First-principles data

tetragonal Sr2FeO3F (No. 129), ε_biax = +0.5% in the (001) plane by DFT-PBE => largest atomic spin magnetic moment 3.503 μB, average in-plane stress (tensile positive) 0.958 GPa
monoclinic Co2Ni11In9 (No. 12) by DFT-PBE => largest atomic spin magnetic moment 0.860 μB
tetragonal CsKNiF4 (No. 123) by DFT-r2SCAN => largest atomic spin magnetic moment 1.740 μB
orthorhombic HfWTi2O8 (No. 65), uniaxially strained by -3% along [100], zero transverse strain by HSEsol => largest atomic spin magnetic moment 0.558 μB
cubic Pb2FeBiO6 (No. 225) by TPSS (remark: not the ground state) => largest atomic spin magnetic moment 2.391 μB
Ba2ZrFeO6 (Fm-3m) by DFT-PBE => largest atomic spin magnetic moment 1.679 μB
orthorhombic Sr2MnCu2O5 (No. 65) by DFT-r2SCAN => largest atomic spin magnetic moment 4.160 μB
monoclinic AgCrHfS4 (No. 10), uniaxially strained by +0.8% along [100] by DFT-PBEsol => largest atomic spin magnetic moment 2.772 μB, energy difference ΔE with respect to the unstrained lattice 0.361 meV atom⁻¹, axial stress under uniaxial loading (tensile positive) 0.802 GPa
MnTiO3 (R3c), +1.5% biaxial strain in the (0001) plane by DFT-r2SCAN => largest atomic spin magnetic moment 4.458 μB, energy difference ΔE with respect to the unstrained lattice 4.849 meV atom⁻¹, average in-plane stress (tensile positive) 5.108 GPa [measured: unstrained MnTiO3 (R3c): ordered moment 3.9 μB (for Mn, 2 K, neutron diffraction)]
rhombohedral Rb2CaNiF6 (No. 166) by DFT-r2SCAN => largest atomic spin magnetic moment 1.780 μB
monoclinic Fe2SSe (No. 11), uniaxially strained by -1% along [100] by DFT-PBE => largest atomic spin magnetic moment 2.626 μB, energy difference ΔE with respect to the unstrained lattice 0.363 meV atom⁻¹, axial stress under uniaxial loading (tensile positive) -0.763 GPa
tetragonal BiMnO2S (No. 99), keeping the BiCoO2S lattice by HSEsol => largest atomic spin magnetic moment 3.283 μB
rhombohedral BaCo2AsPO8 (No. 146), ε_biax = -3% in the (0001) plane by DFT (LDA) => largest atomic spin magnetic moment 2.540 μB
monoclinic FePtGe2 (No. 4), ε_biax = -2.4% in the (001) plane by WC => largest atomic spin magnetic moment 1.596 μB
monoclinic EuSrO2 (No. 10), uniaxially strained by +3.6% along [001], zero transverse strain by HSEsol => largest atomic spin magnetic moment 6.773 μB
Cr2O3 (R-3c), -1% biaxial strain in the (10-10) plane by DFT-r2SCAN => largest atomic spin magnetic moment 2.788 μB, energy difference ΔE with respect to the unstrained lattice 2.539 meV atom⁻¹, average in-plane stress (tensile positive) -3.905 GPa [measured: unstrained Cr2O3 (corundum, R-3c): ordered moment 2.76 μB (for Cr)]